## Al
r2SCAN results
volume: 16 Å^3/atom
observed: volume 16.60 Å³/atom (diffraction)

## Sn8S3Se3Te2 [Pm], uniaxial [100] strain of -1.5%
optB88-vdW results
volume: 30 Å^3/atom

## WSTe [P-6m2]
PBE+D3(BJ) results
volume: 20 Å^3/atom

## MgCdHgTe3 [P3m1]
PET-MAD-S 1.6 (machine-learned potential) results
volume: 35 Å^3/atom